First-principles data

crystal	symmetry	theory	remark	result	experiment
monoclinic Cd₂Sn₂As₃P	C2, #5	r2SCAN+rVV10	-	aa component of the lattice thermal conductivity tensor at 300 K (BTE with r2SCAN force constants) 8.60 W/(m K); r2SCAN lattice thermal conductivity κL in the b direction at 300 K from the phonon Boltzmann equation 8.18 W/(m K); lattice thermal conductivity κL in the c direction at 300 K from the phonon BTE with the r2SCAN functional 7.89 W/(m K); phonon MFP at 50% of cumulative κL at 300 K from the Boltzmann transport equation with r2SCAN 234.5 nm; isotopically pure average lattice thermal conductivity at 300 K (r2SCAN, BTE) 8.32 W/(m K); four-phonon (4ph) share of scattering among the phonons responsible for heat transport at 300 K from the Peierls–Boltzmann equation in r2SCAN 19.9 %	-
cubic KNa₂Sb	Fm3̄m, #225	DFT (r2SCAN)	-	aa component of the lattice thermal conductivity tensor at 300 K (BTE with r2SCAN force constants) 1.25 W/(m K); r2SCAN lattice thermal conductivity κL in the b direction at 300 K from the phonon Boltzmann equation 1.25 W/(m K); lattice thermal conductivity κL in the c direction at 300 K from the phonon BTE with the r2SCAN functional 1.25 W/(m K); phonon MFP at 50% of cumulative κL at 300 K from the Boltzmann transport equation with r2SCAN 5.9 nm; isotopically pure average lattice thermal conductivity at 300 K (r2SCAN, BTE) 1.25 W/(m K); Γ_4ph/Γ_total of heat-carrying phonons (r2SCAN, 300 K) 15.54 %	-
Tl2TiO3	Pnma	DFT (r2SCAN)	-	aa component of the lattice thermal conductivity tensor at 300 K (BTE with r2SCAN force constants) 0.82 W/(m K); r2SCAN lattice thermal conductivity κL in the b direction at 300 K from the phonon Boltzmann equation 1.49 W/(m K); lattice thermal conductivity κL in the c direction at 300 K from the phonon BTE with the r2SCAN functional 0.82 W/(m K); phonon MFP at 50% of cumulative κL at 300 K from the Boltzmann transport equation with r2SCAN 5.0 nm; isotopically pure average lattice thermal conductivity at 300 K (r2SCAN, BTE) 1.05 W/(m K); four-phonon (4ph) share of scattering among the phonons responsible for heat transport at 300 K from the Peierls–Boltzmann equation in r2SCAN 18.0 %	-
VO₂(B)	-	DFT (r2SCAN)	without scattering by electrons or spins	aa component of the lattice thermal conductivity tensor at 300 K (BTE with r2SCAN force constants) 7.54 W/(m K); r2SCAN lattice thermal conductivity κL in the b direction at 300 K from the phonon Boltzmann equation 9.87 W/(m K); lattice thermal conductivity κL in the c direction at 300 K from the phonon BTE with the r2SCAN functional 7.31 W/(m K); isotopically pure average lattice thermal conductivity at 300 K (r2SCAN, BTE) 8.27 W/(m K); max. principal κL (300 K, BTE, r2SCAN) 9.87 W/(m K)	VO2 (P21/c): thermal conductivity = 3.5 W/(m K) (polycrystal, 99% dense, 295 K, laser flash)
monoclinic Al₂Si₂O₇	C2/c, #15	DFT (r2SCAN)	-	aa component of the lattice thermal conductivity tensor at 300 K (BTE with r2SCAN force constants) 21.26 W/(m K); r2SCAN lattice thermal conductivity κL in the b direction at 300 K from the phonon Boltzmann equation 20.09 W/(m K); lattice thermal conductivity κL in the c direction at 300 K from the phonon BTE with the r2SCAN functional 23.60 W/(m K); phonon MFP at 50% of cumulative κL at 300 K from the Boltzmann transport equation with r2SCAN 138.8 nm; isotopically pure average lattice thermal conductivity at 300 K (r2SCAN, BTE) 21.87 W/(m K); four-phonon (4ph) share of scattering among the phonons responsible for heat transport at 300 K from the Peierls–Boltzmann equation in r2SCAN 8.0 %	-
orthorhombic Pr₃GaSe₂	Immm, #71	DFT (r2SCAN)	without scattering by electrons; metallic, and in good metals electrons carry most of the heat; the lattice part leaves out scattering by electrons, so may be too high	aa component of the lattice thermal conductivity tensor at 300 K (BTE with r2SCAN force constants) 13.38 W/(m K); r2SCAN lattice thermal conductivity κL in the b direction at 300 K from the phonon Boltzmann equation 17.39 W/(m K); lattice thermal conductivity κL in the c direction at 300 K from the phonon BTE with the r2SCAN functional 11.90 W/(m K); isotopically pure average lattice thermal conductivity at 300 K (r2SCAN, BTE) 14.37 W/(m K); max. principal κL (300 K, BTE, r2SCAN) 17.39 W/(m K)	-
monoclinic GaAl₃N₄	Pm, #6	DFT (r2SCAN)	-	aa component of the lattice thermal conductivity tensor at 300 K (BTE with r2SCAN force constants) 123.14 W/(m K); r2SCAN lattice thermal conductivity κL in the b direction at 300 K from the phonon Boltzmann equation 174.80 W/(m K); lattice thermal conductivity κL in the c direction at 300 K from the phonon BTE with the r2SCAN functional 130.66 W/(m K); phonon MFP at 50% of cumulative κL at 300 K from the Boltzmann transport equation with r2SCAN 517.1 nm; isotopically pure average lattice thermal conductivity at 300 K (r2SCAN, BTE) 148.45 W/(m K); four-phonon (4ph) share of scattering among the phonons responsible for heat transport at 300 K from the Peierls–Boltzmann equation in r2SCAN 2.0 %	-
orthorhombic CaPt₃O₆	Cmmm, #65	DFT (r2SCAN)	-	aa component of the lattice thermal conductivity tensor at 300 K (BTE with r2SCAN force constants) 42.97 W/(m K); r2SCAN lattice thermal conductivity κL in the b direction at 300 K from the phonon Boltzmann equation 36.04 W/(m K); lattice thermal conductivity κL in the c direction at 300 K from the phonon BTE with the r2SCAN functional 51.61 W/(m K); phonon MFP at 50% of cumulative κL at 300 K from the Boltzmann transport equation with r2SCAN 168.6 nm; isotopically pure average lattice thermal conductivity at 300 K (r2SCAN, BTE) 44.17 W/(m K); four-phonon (4ph) share of scattering among the phonons responsible for heat transport at 300 K from the Peierls–Boltzmann equation in r2SCAN 4.7 %	-
altaite (PbTe)	-	r2SCAN+rVV10	-	aa component of the lattice thermal conductivity tensor at 300 K (BTE with r2SCAN force constants) 1.86 W/(m K); r2SCAN lattice thermal conductivity κL in the b direction at 300 K from the phonon Boltzmann equation 1.86 W/(m K); lattice thermal conductivity κL in the c direction at 300 K from the phonon BTE with the r2SCAN functional 1.86 W/(m K); phonon MFP at 50% of cumulative κL at 300 K from the Boltzmann transport equation with r2SCAN 5.3 nm; isotopically pure average lattice thermal conductivity at 300 K (r2SCAN, BTE) 1.87 W/(m K); four-phonon (4ph) share of scattering among the phonons responsible for heat transport at 300 K from the Peierls–Boltzmann equation in r2SCAN 20.0 %	thermal conductivity = 0.022 W/(cm K) (B1), thermal conductivity = 2.3 W/(m K) (NaCl type, 298 K, approximate)
CIPS (CuInP₂S₆)	Cc, #9	r2SCAN+rVV10	-	aa component of the lattice thermal conductivity tensor at 300 K (BTE with r2SCAN force constants) 3.80 W/(m K); r2SCAN lattice thermal conductivity κL in the b direction at 300 K from the phonon Boltzmann equation 3.75 W/(m K); lattice thermal conductivity κL in the c direction at 300 K from the phonon BTE with the r2SCAN functional 0.63 W/(m K); phonon MFP at 50% of cumulative κL at 300 K from the Boltzmann transport equation with r2SCAN 59.0 nm; isotopically pure average lattice thermal conductivity at 300 K (r2SCAN, BTE) 2.71 W/(m K); four-phonon (4ph) share of scattering among the phonons responsible for heat transport at 300 K from the Peierls–Boltzmann equation in r2SCAN 14.6 %	-
rhombohedral MgCdTeSe	R3m, #160	r2SCAN+rVV10	-	aa component of the lattice thermal conductivity tensor at 300 K (BTE with r2SCAN force constants) 7.02 W/(m K); r2SCAN lattice thermal conductivity κL in the b direction at 300 K from the phonon Boltzmann equation 7.02 W/(m K); lattice thermal conductivity κL in the c direction at 300 K from the phonon BTE with the r2SCAN functional 5.61 W/(m K); phonon MFP at 50% of cumulative κL at 300 K from the Boltzmann transport equation with r2SCAN 48.5 nm; isotopically pure average lattice thermal conductivity at 300 K (r2SCAN, BTE) 6.74 W/(m K); four-phonon (4ph) share of scattering among the phonons responsible for heat transport at 300 K from the Peierls–Boltzmann equation in r2SCAN 24.0 %	-
orthorhombic La₂TiO₅	Cmcm, #63	DFT (r2SCAN)	-	aa component of the lattice thermal conductivity tensor at 300 K (BTE with r2SCAN force constants) 4.68 W/(m K); r2SCAN lattice thermal conductivity κL in the b direction at 300 K from the phonon Boltzmann equation 1.76 W/(m K); lattice thermal conductivity κL in the c direction at 300 K from the phonon BTE with the r2SCAN functional 2.90 W/(m K); phonon MFP at 50% of cumulative κL at 300 K from the Boltzmann transport equation with r2SCAN 10.3 nm; isotopically pure average lattice thermal conductivity at 300 K (r2SCAN, BTE) 3.11 W/(m K); four-phonon (4ph) share of scattering among the phonons responsible for heat transport at 300 K from the Peierls–Boltzmann equation in r2SCAN 12.5 %	-
As2S3	P21/c	r2SCAN+rVV10	-	aa component of the lattice thermal conductivity tensor at 300 K (BTE with r2SCAN force constants) 3.00 W/(m K); r2SCAN lattice thermal conductivity κL in the b direction at 300 K from the phonon Boltzmann equation 0.98 W/(m K); lattice thermal conductivity κL in the c direction at 300 K from the phonon BTE with the r2SCAN functional 6.08 W/(m K); phonon MFP at 50% of cumulative κL at 300 K from the Boltzmann transport equation with r2SCAN 24.1 nm; isotopically pure average lattice thermal conductivity at 300 K (r2SCAN, BTE) 3.47 W/(m K); four-phonon (4ph) share of scattering among the phonons responsible for heat transport at 300 K from the Peierls–Boltzmann equation in r2SCAN 8.0 %	As2S3 (amorphous): thermal conductivity = 0.17 W/(m K) (300 K), thermal conductivity = 0.16 W/(m K) (283 K)
GaAl3P4	P-43m	DFT (r2SCAN)	-	aa component of the lattice thermal conductivity tensor at 300 K (BTE with r2SCAN force constants) 48.99 W/(m K); r2SCAN lattice thermal conductivity κL in the b direction at 300 K from the phonon Boltzmann equation 48.99 W/(m K); lattice thermal conductivity κL in the c direction at 300 K from the phonon BTE with the r2SCAN functional 48.99 W/(m K); phonon MFP at 50% of cumulative κL at 300 K from the Boltzmann transport equation with r2SCAN 226.9 nm; isotopically pure average lattice thermal conductivity at 300 K (r2SCAN, BTE) 50.29 W/(m K); four-phonon (4ph) share of scattering among the phonons responsible for heat transport at 300 K from the Peierls–Boltzmann equation in r2SCAN 5.9 %	-
orthorhombic ZrAsS	Immm, #71	r2SCAN+rVV10	without scattering by electrons; metallic, and in good metals electrons carry most of the heat; the lattice part leaves out scattering by electrons, so may be too high	aa component of the lattice thermal conductivity tensor at 300 K (BTE with r2SCAN force constants) 21.85 W/(m K); r2SCAN lattice thermal conductivity κL in the b direction at 300 K from the phonon Boltzmann equation 17.84 W/(m K); lattice thermal conductivity κL in the c direction at 300 K from the phonon BTE with the r2SCAN functional 12.23 W/(m K); isotopically pure average lattice thermal conductivity at 300 K (r2SCAN, BTE) 17.97 W/(m K); max. principal κL (300 K, BTE, r2SCAN) 21.85 W/(m K)	-
SrCu2O2	I41/amd	DFT (r2SCAN)	-	aa component of the lattice thermal conductivity tensor at 300 K (BTE with r2SCAN force constants) 2.41 W/(m K); r2SCAN lattice thermal conductivity κL in the b direction at 300 K from the phonon Boltzmann equation 2.41 W/(m K); lattice thermal conductivity κL in the c direction at 300 K from the phonon BTE with the r2SCAN functional 2.65 W/(m K); phonon MFP at 50% of cumulative κL at 300 K from the Boltzmann transport equation with r2SCAN 9.1 nm; isotopically pure average lattice thermal conductivity at 300 K (r2SCAN, BTE) 2.50 W/(m K); four-phonon (4ph) share of scattering among the phonons responsible for heat transport at 300 K from the Peierls–Boltzmann equation in r2SCAN 20.6 %	-
monoclinic Mg₆SeS₅	C2/m, #12	DFT (r2SCAN)	-	aa component of the lattice thermal conductivity tensor at 300 K (BTE with r2SCAN force constants) 6.46 W/(m K); r2SCAN lattice thermal conductivity κL in the b direction at 300 K from the phonon Boltzmann equation 6.13 W/(m K); lattice thermal conductivity κL in the c direction at 300 K from the phonon BTE with the r2SCAN functional 6.52 W/(m K); phonon MFP at 50% of cumulative κL at 300 K from the Boltzmann transport equation with r2SCAN 41.5 nm; isotopically pure average lattice thermal conductivity at 300 K (r2SCAN, BTE) 6.43 W/(m K); four-phonon (4ph) share of scattering among the phonons responsible for heat transport at 300 K from the Peierls–Boltzmann equation in r2SCAN 10.5 %	-
Al2GeS	I-42d	r2SCAN+rVV10	-	aa component of the lattice thermal conductivity tensor at 300 K (BTE with r2SCAN force constants) 17.51 W/(m K); r2SCAN lattice thermal conductivity κL in the b direction at 300 K from the phonon Boltzmann equation 17.51 W/(m K); lattice thermal conductivity κL in the c direction at 300 K from the phonon BTE with the r2SCAN functional 17.98 W/(m K); phonon MFP at 50% of cumulative κL at 300 K from the Boltzmann transport equation with r2SCAN 177.7 nm; isotopically pure average lattice thermal conductivity at 300 K (r2SCAN, BTE) 18.42 W/(m K); four-phonon (4ph) share of scattering among the phonons responsible for heat transport at 300 K from the Peierls–Boltzmann equation in r2SCAN 7.0 %	-
monoclinic YAl₃N₄	Cm, #8	DFT (r2SCAN)	-	aa component of the lattice thermal conductivity tensor at 300 K (BTE with r2SCAN force constants) 22.91 W/(m K); r2SCAN lattice thermal conductivity κL in the b direction at 300 K from the phonon Boltzmann equation 43.18 W/(m K); lattice thermal conductivity κL in the c direction at 300 K from the phonon BTE with the r2SCAN functional 20.49 W/(m K); phonon MFP at 50% of cumulative κL at 300 K from the Boltzmann transport equation with r2SCAN 59.0 nm; isotopically pure average lattice thermal conductivity at 300 K (r2SCAN, BTE) 28.43 W/(m K); four-phonon (4ph) share of scattering among the phonons responsible for heat transport at 300 K from the Peierls–Boltzmann equation in r2SCAN 2.0 %	-
ottemannite Sn₂S₃	-	r2SCAN+rVV10	-	aa component of the lattice thermal conductivity tensor at 300 K (BTE with r2SCAN force constants) 0.97 W/(m K); r2SCAN lattice thermal conductivity κL in the b direction at 300 K from the phonon Boltzmann equation 4.51 W/(m K); lattice thermal conductivity κL in the c direction at 300 K from the phonon BTE with the r2SCAN functional 0.77 W/(m K); phonon MFP at 50% of cumulative κL at 300 K from the Boltzmann transport equation with r2SCAN 13.9 nm; isotopically pure average lattice thermal conductivity at 300 K (r2SCAN, BTE) 2.13 W/(m K); four-phonon (4ph) share of scattering among the phonons responsible for heat transport at 300 K from the Peierls–Boltzmann equation in r2SCAN 12.0 %	-
Rh2O3(II)-type In₂O₃	-	DFT (r2SCAN)	-	aa component of the lattice thermal conductivity tensor at 300 K (BTE with r2SCAN force constants) 11.70 W/(m K); r2SCAN lattice thermal conductivity κL in the b direction at 300 K from the phonon Boltzmann equation 11.97 W/(m K); lattice thermal conductivity κL in the c direction at 300 K from the phonon BTE with the r2SCAN functional 11.80 W/(m K); phonon MFP at 50% of cumulative κL at 300 K from the Boltzmann transport equation with r2SCAN 87.7 nm; isotopically pure average lattice thermal conductivity at 300 K (r2SCAN, BTE) 11.84 W/(m K); four-phonon (4ph) share of scattering among the phonons responsible for heat transport at 300 K from the Peierls–Boltzmann equation in r2SCAN 3.8 %	In2O3 (Ia-3): thermal conductivity = 15 W/(m K) (single crystal, 300 K); In2O3 (cubic, Ia-3): thermal conductivity = 13.09 W/(m K) (single crystal, 298 K)
tetragonal Ga₂GeSe	I4̄2d, #122	r2SCAN+rVV10	-	aa component of the lattice thermal conductivity tensor at 300 K (BTE with r2SCAN force constants) 10.82 W/(m K); r2SCAN lattice thermal conductivity κL in the b direction at 300 K from the phonon Boltzmann equation 10.82 W/(m K); lattice thermal conductivity κL in the c direction at 300 K from the phonon BTE with the r2SCAN functional 10.31 W/(m K); phonon MFP at 50% of cumulative κL at 300 K from the Boltzmann transport equation with r2SCAN 91.8 nm; isotopically pure average lattice thermal conductivity at 300 K (r2SCAN, BTE) 10.93 W/(m K); four-phonon (4ph) share of scattering among the phonons responsible for heat transport at 300 K from the Peierls–Boltzmann equation in r2SCAN 11.0 %	-
rhombohedral BaMg₂Sb₂O₈	R3̄, #148	DFT (r2SCAN)	-	aa component of the lattice thermal conductivity tensor at 300 K (BTE with r2SCAN force constants) 1.41 W/(m K); r2SCAN lattice thermal conductivity κL in the b direction at 300 K from the phonon Boltzmann equation 1.41 W/(m K); lattice thermal conductivity κL in the c direction at 300 K from the phonon BTE with the r2SCAN functional 0.93 W/(m K); phonon MFP at 50% of cumulative κL at 300 K from the Boltzmann transport equation with r2SCAN 1.2 nm; isotopically pure average lattice thermal conductivity at 300 K (r2SCAN, BTE) 1.26 W/(m K); four-phonon (4ph) share of scattering among the phonons responsible for heat transport at 300 K from the Peierls–Boltzmann equation in r2SCAN 24.8 %	-
orthorhombic GaSiAs	Imm2, #44	r2SCAN+rVV10	-	aa component of the lattice thermal conductivity tensor at 300 K (BTE with r2SCAN force constants) 40.01 W/(m K); r2SCAN lattice thermal conductivity κL in the b direction at 300 K from the phonon Boltzmann equation 31.62 W/(m K); lattice thermal conductivity κL in the c direction at 300 K from the phonon BTE with the r2SCAN functional 32.69 W/(m K); phonon MFP at 50% of cumulative κL at 300 K from the Boltzmann transport equation with r2SCAN 217.6 nm; isotopically pure average lattice thermal conductivity at 300 K (r2SCAN, BTE) 35.81 W/(m K); four-phonon (4ph) share of scattering among the phonons responsible for heat transport at 300 K from the Peierls–Boltzmann equation in r2SCAN 8.3 %	-
cubic CuMn₄GaS₈	F4̄3m, #216	DFT (r2SCAN)	without scattering by electrons or spins; metallic, and in good metals electrons carry most of the heat; the lattice part leaves out scattering by electrons, so may be too high	aa component of the lattice thermal conductivity tensor at 300 K (BTE with r2SCAN force constants) 6.01 W/(m K); r2SCAN lattice thermal conductivity κL in the b direction at 300 K from the phonon Boltzmann equation 6.01 W/(m K); lattice thermal conductivity κL in the c direction at 300 K from the phonon BTE with the r2SCAN functional 6.01 W/(m K); isotopically pure average lattice thermal conductivity at 300 K (r2SCAN, BTE) 6.04 W/(m K); max. principal κL (300 K, BTE, r2SCAN) 6.01 W/(m K)	-
tetragonal CeZr₇O₁₆	P4̄m2, #115	DFT (r2SCAN)	-	aa component of the lattice thermal conductivity tensor at 300 K (BTE with r2SCAN force constants) 2.88 W/(m K); r2SCAN lattice thermal conductivity κL in the b direction at 300 K from the phonon Boltzmann equation 2.88 W/(m K); lattice thermal conductivity κL in the c direction at 300 K from the phonon BTE with the r2SCAN functional 2.72 W/(m K); phonon MFP at 50% of cumulative κL at 300 K from the Boltzmann transport equation with r2SCAN 4.1 nm; isotopically pure average lattice thermal conductivity at 300 K (r2SCAN, BTE) 2.84 W/(m K); four-phonon (4ph) share of scattering among the phonons responsible for heat transport at 300 K from the Peierls–Boltzmann equation in r2SCAN 11.5 %	-
orthorhombic La₃GaSe₆	Cmc2₁, #36	DFT (r2SCAN)	-	aa component of the lattice thermal conductivity tensor at 300 K (BTE with r2SCAN force constants) 1.96 W/(m K); r2SCAN lattice thermal conductivity κL in the b direction at 300 K from the phonon Boltzmann equation 1.64 W/(m K); lattice thermal conductivity κL in the c direction at 300 K from the phonon BTE with the r2SCAN functional 2.16 W/(m K); phonon MFP at 50% of cumulative κL at 300 K from the Boltzmann transport equation with r2SCAN 50.7 nm; isotopically pure average lattice thermal conductivity at 300 K (r2SCAN, BTE) 1.93 W/(m K); four-phonon (4ph) share of scattering among the phonons responsible for heat transport at 300 K from the Peierls–Boltzmann equation in r2SCAN 4.8 %	-
orthorhombic Hf₃PtC	Cmcm, #63	DFT (r2SCAN)	without scattering by electrons; metallic, and in good metals electrons carry most of the heat; the lattice part leaves out scattering by electrons, so may be too high	aa component of the lattice thermal conductivity tensor at 300 K (BTE with r2SCAN force constants) 7.99 W/(m K); r2SCAN lattice thermal conductivity κL in the b direction at 300 K from the phonon Boltzmann equation 4.76 W/(m K); lattice thermal conductivity κL in the c direction at 300 K from the phonon BTE with the r2SCAN functional 6.51 W/(m K); isotopically pure average lattice thermal conductivity at 300 K (r2SCAN, BTE) 6.52 W/(m K); max. principal κL (300 K, BTE, r2SCAN) 7.99 W/(m K)	-
CrP2O7	P21	DFT (r2SCAN)	without scattering by spins	aa component of the lattice thermal conductivity tensor at 300 K (BTE with r2SCAN force constants) 5.85 W/(m K); r2SCAN lattice thermal conductivity κL in the b direction at 300 K from the phonon Boltzmann equation 3.22 W/(m K); lattice thermal conductivity κL in the c direction at 300 K from the phonon BTE with the r2SCAN functional 4.00 W/(m K); isotopically pure average lattice thermal conductivity at 300 K (r2SCAN, BTE) 4.17 W/(m K); max. principal κL (300 K, BTE, r2SCAN) 6.06 W/(m K)	-
rhombohedral Pb₃SnTe₄	R3m, #160	r2SCAN+rVV10	-	aa component of the lattice thermal conductivity tensor at 300 K (BTE with r2SCAN force constants) 1.58 W/(m K); r2SCAN lattice thermal conductivity κL in the b direction at 300 K from the phonon Boltzmann equation 1.58 W/(m K); lattice thermal conductivity κL in the c direction at 300 K from the phonon BTE with the r2SCAN functional 1.56 W/(m K); phonon MFP at 50% of cumulative κL at 300 K from the Boltzmann transport equation with r2SCAN 4.9 nm; isotopically pure average lattice thermal conductivity at 300 K (r2SCAN, BTE) 1.58 W/(m K); four-phonon (4ph) share of scattering among the phonons responsible for heat transport at 300 K from the Peierls–Boltzmann equation in r2SCAN 20.7 %	-
orthorhombic InAlN₂	Pna2₁, #33	DFT (r2SCAN)	-	aa component of the lattice thermal conductivity tensor at 300 K (BTE with r2SCAN force constants) 49.74 W/(m K); r2SCAN lattice thermal conductivity κL in the b direction at 300 K from the phonon Boltzmann equation 53.87 W/(m K); lattice thermal conductivity κL in the c direction at 300 K from the phonon BTE with the r2SCAN functional 52.56 W/(m K); phonon MFP at 50% of cumulative κL at 300 K from the Boltzmann transport equation with r2SCAN 596.6 nm; isotopically pure average lattice thermal conductivity at 300 K (r2SCAN, BTE) 52.31 W/(m K); four-phonon (4ph) share of scattering among the phonons responsible for heat transport at 300 K from the Peierls–Boltzmann equation in r2SCAN 2.9 %	-
orthorhombic Zn₂NI	Pnma, #62	DFT (r2SCAN)	-	aa component of the lattice thermal conductivity tensor at 300 K (BTE with r2SCAN force constants) 1.64 W/(m K); r2SCAN lattice thermal conductivity κL in the b direction at 300 K from the phonon Boltzmann equation 1.95 W/(m K); lattice thermal conductivity κL in the c direction at 300 K from the phonon BTE with the r2SCAN functional 1.38 W/(m K); phonon MFP at 50% of cumulative κL at 300 K from the Boltzmann transport equation with r2SCAN 6.1 nm; isotopically pure average lattice thermal conductivity at 300 K (r2SCAN, BTE) 1.79 W/(m K); four-phonon (4ph) share of scattering among the phonons responsible for heat transport at 300 K from the Peierls–Boltzmann equation in r2SCAN 32.0 %	-